InGa3B3As7 [#160]
functional: r²SCAN
V/N: 19.5 Å³ per atom

InSbTe4 [#2]
functional: PBEsol
V/N: 30.0 Å³ per atom

rock-salt rubidium fluoride [#225]
functional: PET-OMAD-S+D3(BJ) (machine-learned potential)
V/N: 21.2 Å³ per atom
experimental value: volume = 22.43 Å³/atom (diffraction)

Mn5Au [#189]
functional: HSE06
remark: doubtful
V/N: 17.4 Å³ per atom

Ti3Rh6Fe2Ir [#12]
functional: PET-OMat-S (machine-learned potential)
V/N: 14.0 Å³ per atom

ZrNiRh2 [#47]
functional: PBEsol
remark: doubtful: it relaxed to a cell whose proportions differ from the given one's by over 8%
V/N: 14.2 Å³ per atom

Hf2Pt3Cu3 [#47]
functional: PET-OMAD-S (machine-learned potential)
V/N: 15.0 Å³ per atom

GeSi5 [#156]
functional: LDA
V/N: 20.1 Å³ per atom

K2CuAgHf2Te6 [Amm2]
functional: r²SCAN
V/N: 30.1 Å³ per atom

V2Al5Fe [Cmmm]
functional: PBEsol
V/N: 14.2 Å³ per atom

ordered Mg0.25Hg0.25Zn0.25Cd0.25S [#8]
functional: BEEF-vdW
V/N: 24.3 Å³ per atom

Ta2GaC [R-3m]
functional: PBEsol
V/N: 14.2 Å³ per atom

Bi3AlO6 [#146], at 9 GPa
functional: r²SCAN
V/N: 12.9 Å³ per atom

β-beryllium oxide, +3% biaxial strain in the (100) plane
functional: PET-MAD-S 1.6+D3(BJ) (machine-learned potential)
V/N: 7.3 Å³ per atom
experimental value: unstrained BeO (P42/mnm): volume = 6.97 Å³/atom (diffraction)

C2H6Br5SeTa [#36], at 2 GPa
functional: r²SCAN+rVV10+SOC
V/N: 17.4 Å³ per atom

MgZrPt4Ga2 [Amm2]
functional: PBEsol
V/N: 16.2 Å³ per atom

C10H15N3O8 [#1]
functional: SevenNet-0+D3(BJ) (machine-learned potential)
V/N: 8.7 Å³ per atom
experimental value: volume = 8.78 Å³/atom (291 K, diffraction)

TiPtO4 [#113]
functional: PBEsol
V/N: 10.6 Å³ per atom

GaSbSe [#8], at 2 GPa
functional: rev-vdW-DF2
V/N: 27.5 Å³ per atom

LiLuPtGe [#216]
functional: MS1
V/N: 16.2 Å³ per atom

MgAg2SiTeSe3 [#8], Cm order with 67% unlike pairs
functional: r²SCAN
V/N: 26.5 Å³ per atom

CaSc2FeSe6 [#148]
functional: PBEsol
V/N: 22.4 Å³ per atom

Ru7RhNi2 [P3m1]
functional: r²SCAN
V/N: 13.0 Å³ per atom

PbCd4Te5 [#44]
functional: r²SCAN
V/N: 37.5 Å³ per atom

MnCoCd2 [P4/mmm]
functional: rMS-RPBEl
V/N: 16.6 Å³ per atom

ZrTa2Fe3 [#123], +2.4% biaxial strain in the (001) plane
functional: PBEsol
V/N: 14.7 Å³ per atom

Nb7Ni [Im-3m]
functional: WC
V/N: 16.8 Å³ per atom

hexagonal cadmium telluride, +1.6% biaxial strain in the (10-10) plane
functional: LDA
V/N: 33.6 Å³ per atom
experimental value: unstrained CdTe (F-43m): volume = 34.01 Å³/atom (diffraction)

TiVIr6 [P-6m2], at 5 GPa
functional: HSE06
V/N: 13.6 Å³ per atom

Hf6CoSe2 [P-62m], +1.6% uniaxial strain along [1-100]
functional: r²SCAN
V/N: 18.7 Å³ per atom

TiV2SnS8 [#10]
functional: r²SCAN+D3(BJ)
V/N: 19.4 Å³ per atom

C10H5F5Fe [P21/m]
functional: SevenNet-l3i5+D3(BJ) (machine-learned potential)
V/N: 10.1 Å³ per atom
experimental value: volume = 10.81 Å³/atom (100 K, diffraction)